DFT results

1. InGaAs2 (P3m1, no. 156), neutral point defect V_As (site 6 of 6), 36-atom cell: PBEsol mean outward shift of the defect site's first shell of neighbours -0.338 Å, largest shift of a host atom 1.070 Å
2. MgNiO2(11-20) surface (R-3m, no. 166), 6.0 Å film: PET-OMat-S (machine-learned potential) surface energy 2.02 J/m²
3. SrZrIn6 (P4/mmm, no. 123), point defect Al_In (next to 8 In, 2 Sr and 2 Zr), 16.7% Al: rVV10 density of states within about 0.4 eV of the Fermi level 0.493 states/eV per atom
4. MnNi2Pd3Ge3 (Amm2, no. 38): PBEsol mean distance from Ni to its 13 nearest neighbours 2.763 Å
5. Sb2Se3, 2D form: PBEsol ionization energy 5.16 eV
6. BN (P-6m2, no. 187), 2D form, 3 layers: MS2 electron affinity 1.02 eV; vs expt.: BN (cubic, F-43m): electron affinity = -0.3 eV
7. Hf5Zr (P-6m2, no. 187): r2SCAN (remark: doubtful: it includes the strain energy of another functional's geometry) formation energy 0.01 eV per atom
8. 1T-VTe2 (P-3m1), sheet, 4 layers: r²SCAN+D3(BJ) work function 5.01 eV; vs expt.: VTe2 (P-3m1): work function = 4.7 eV (film, 1 layer, (001) face, 300 K, synchrotron photoemission)
9. ZrTa3C4 (Pm-3m): PBEsol density of states within about 0.4 eV of the Fermi level 0.298 states/eV per atom, shear modulus (Hill average) 226.9 GPa, Young's modulus (Hill average) 549.8 GPa, energy of mixing from ZrC and TaC in the Fm-3m structure -6.904 meV/atom, Poisson's ratio (Hill average) 0.211, longitudinal speed of sound in a polycrystal 7.039 km/s
10. TiMo3N2 (Imm2), (100) surface, 4.2 Å film: SevenNet-0 (machine-learned potential) surface energy 1.76 J/m²
11. TaNbP2 (Pmm2, no. 25): optB86b-vdW (remark: doubtful: it includes the strain energy of another functional's geometry) formation energy -0.99 eV per atom
12. HfSnO4 (Cmmm, no. 65): PBE formation energy -2.59 eV per atom
13. Al2B4P5N (C222, no. 21): r2SCAN mean distance from P to its 2 nearest neighbours 2.003 Å
14. Ag3Pd (Pm-3m, no. 221): EAM (force field) elastic Debye temperature 241.7 K
15. ZrTiCoSi2 (I-4m2, no. 119): PBEsol density of states within about 0.4 eV of the Fermi level 0.859 states/eV per atom, spin polarisation near the Fermi level 19.82 %, largest spin moment on one atom 0.605 μB
16. GaAl2(100) surface (C2/m, no. 12), 21.1 Å film: rSCAN (remark: doubtful: it includes the strain energy of another functional's geometry) surface energy 0.66 J/m²
17. LaRhO3 (Pnma), (100) surface, 8.6 Å film: LDA work function 4.43 eV
18. Ta3Mo5 (Im-3m, no. 229): MACE-MPA-0 (machine-learned potential) shear modulus (Hill average) 92.26 GPa, Young's modulus (Hill average) 249.8 GPa, elastic constant C11 494.6 GPa, elastic constant C12 180.7 GPa, elastic constant C44 63.66 GPa, highest zone-centre vibration of the computed cell 227.2 cm⁻¹
19. MgZn2Te3(100) surface (Imm2, no. 44), 6.5 Å film: HSE06@PBE electron affinity 3.39 eV
20. AuGe2(311) surface (Fm-3m, no. 225), 3.7 Å film: LDA work function 4.94 eV
21. TiSi(100) surface (Cmmm, no. 65), 7.3 Å film: SevenNet-l3i5 (machine-learned potential) surface energy 1.39 J/m²
22. MoN (P63/mmc, no. 194), neutral point defect V_N, 32-atom cell, Mo-rich: PBE+rVV10L (remark: doubtful: it includes the strain energy of another functional's geometry) formation energy 0.37 eV
23. SiO2(100) surface (Pna21, no. 33), 12.7 Å film: LDA electron affinity 4.93 eV; vs expt.: SiO2 (amorphous): electron affinity = 0.9 eV (300 K, approximate)
24. chalcopyrite CuGaSe2, neutral point defect Cu_Se, 32-atom cell, from the pure elements: MACE-MPA-0 (machine-learned potential) formation energy 2.62 eV